DFT results

According to DFT-HSE06, a neutral Fe-on-Al antisite in Fe2GaAl in Fm-3m (32-atom cell, from the pure elements) (remark: doubtful: it includes the strain energy of another functional's geometry) has a formation energy of -3.8 eV. At the DFT-PBEsol level, a (10-10)-oriented film of IrLa2 (~11 Å thick) shows a work function of 2.6 eV. According to DFT-HSE06, a Cu5Pd6V(010) slab in Cmmm (slab thickness = 11.7 Å) has a density of states within about 0.2 eV of the Fermi level of 0.334 states/eV per atom. At the DFT-HSE06 level, a GaLa6Sn2(10-10) slab in P-62m (slab thickness = 7.1 Å) shows a work function of 2.7 eV. According to r2SCAN+D3(BJ)-ATM, a two-dimensional structure of HfPt2S6 in R-3 (2-layer-thick film) has an electron affinity of 4.8 eV. According to DFT-r2SCAN, Rh substituting for Sn in chalcopyrite CdSnAs2 in I-42d (1 in 8) has a lattice constant a of 6.130 Å, a lattice constant c of 11.86 Å, a mean distance from the doped site to its 4 nearest neighbours of 2.366 Å and a change in volume per atom of -1.957 %. At the DFT-r2SCAN level, Co2Si2Y in I4/mmm shows a lattice constant a of 3.853 Å, a lattice constant c of 9.718 Å, a density of 6.052 g/cm³, a mean distance to the nearest neighbour of 2.404 Å and a shortest distance between two atoms of 2.254 Å. In experiments on it, a = 3.888, c = 9.734 Å (powder, X-ray diffraction). According to DFT-PBEsol, the (311) surface of L12 FePd3 in Pm-3m (5.8 Å film) has a net magnetic moment of 1.1 μB/atom. According to r2SCAN+rVV10, a two-dimensional structure of cobalt(II) hexafluoroantimonate in P-1 (1-layer slab) has a cleavage energy of 0.3 J/m2. According to DFT-r2SCAN, the (11-20) surface of Ba2RhNi2 in R-3m (6.3 Å film) has a surface energy of 0.8 J/m2. According to DFT (LDA), an Al3CoNi2Zr3(10-10) slab in P-62m (slab thickness = 11.7 Å) (remark: doubtful: it includes the strain energy of another functional's geometry) has a surface energy of 2.3 J/m2. At the DFT-HSE06 level, a two-dimensional structure of BrCoSe in C2/m (3-layer-thick film) shows an electron affinity of 4.4 eV. According to DFT-PBEsol, CoMg2RhSb2 in Ibam has a net magnetic moment of 0.2 μB/atom. At the DFT (LDA) level, a neutral silicon vacancy defect (Vac_Si) in AlSiSrZn2 in I4mm (25-atom supercell, elemental reference states) shows a formation energy of 2.2 eV. According to DFT-PBEsol, LuBiO4 in P21/c has a formation energy of -2.1 eV/atom. At the DFT-r2SCAN level, a Mo2Ta3W3(010) slab in Immm (slab thickness = 11.3 Å) shows a mean distance to the nearest neighbour of 2.716 Å, a distance between the film's outermost nuclei of 9.078 Å and a shortest distance between two atoms of 2.654 Å. At the DFT-r2SCAN level, cobalt at the nickel position (Co_Ni) in GeNi2Pd2Si in P4mm (1 in every 8 substituted) shows a substitution energy of 0.4 eV. At the DFT (LDA) level, neutral indium on the bismuth site (In_Bi) in BiIn5 in R32 (In-rich environment, 24 atoms per supercell) (remark: doubtful: it includes the strain energy of another functional's geometry) shows a formation energy of 0.2 eV. At the DFT-r2SCAN level, an AgPd5Sc4(110) slab in P4/mmm (slab thickness = 4.7 Å) shows a density of states within about 0.2 eV of the Fermi level of 0.662 states/eV per atom. At the DFT-r2SCAN level, a neutral He interstitial in La14AlSn in P4/mmm (32-atom cell) shows a density of states within about 0.4 eV of the Fermi level of 1.235 states/eV per atom. According to DFT-HSE06, Au2Mg3Zn2 in Cmmm has a density of states within about 0.2 eV of the Fermi level of 0.256 states/eV per atom. At the HISS level, iron at the manganese position (Fe_Mn) in Ge6Ir7Mn4 in Im-3m (1 in every 8 substituted) (remark: not the ground state) shows a density of states within about 0.4 eV of the Fermi level of 0.208 states/eV per atom, a spin polarisation near the Fermi level of 60.26 %, a net spin moment of the cell of 39.01 μB and a largest spin moment on one atom of 4.538 μB. According to SOGGA, a Co8Ga(001) slab in I4/mmm (slab thickness = 7.0 Å) has a net magnetic moment of 1.4 μB/atom. At the DFT-PBEsol level, Ag2STe2 in C2/m shows a bulk modulus of 56 GPa. At the PBEsol+DMFT level, a vanadium sesquioxide(100) slab in C2/m (slab thickness = 5.0 Å) shows a largest lasting moment of a d shell in the paramagnet of 1.085 μB, a largest instantaneous moment of a d shell of 1.792 μB and a mass enhancement of the quasiparticles of 3.245. At the MGGAC level, a neutral Ca vacancy (15-fold site) in Ca2GaAl2 in C2/m (30-atom cell) shows a density of states within about 0.4 eV of the Fermi level of 0.424 states/eV per atom. At the DFT-r2SCAN level, germanium at the antimony position (Ge_Sb) in LaNiRhSbSn in Cmme (1 in every 6 substituted) shows a density of states within about 0.4 eV of the Fermi level of 0.556 states/eV per atom. According to DFT-r2SCAN, bismuth at the phosphorus position (Bi_P) in BGaP2 in P-4m2 (1 in every 16 substituted) has a lattice constant a of 3.526 Å, a lattice constant c of 5.194 Å, a mean distance from the doped site to its 4 nearest neighbours of 2.453 Å and a change in volume per atom of 3.271 %. According to DFT (LDA), a neutral phosphorus vacancy defect (Vac_P) (site 4 of 4) in AsIn6P4Sb in C2 (36-atom supercell) (remark: doubtful) has a net spin moment of the cell of 0.079 μB and a largest spin moment on one atom of 0.006 μB. At the DFT-PBEsol level, AsRhSe in P2_13 shows a longitudinal speed of sound in a polycrystal of 5.747 km/s, a transverse speed of sound in a polycrystal of 3.301 km/s and an elastic Debye temperature of 422.1 K. According to MGGAC, a two-dimensional structure of CuC2NH2Br has an electron affinity of 3.7 eV. At the AM05 level, SrPd2Si2 in I4/mmm (remark: doubtful: it includes the strain energy of another functional's geometry) shows a formation energy of -0.8 eV/atom.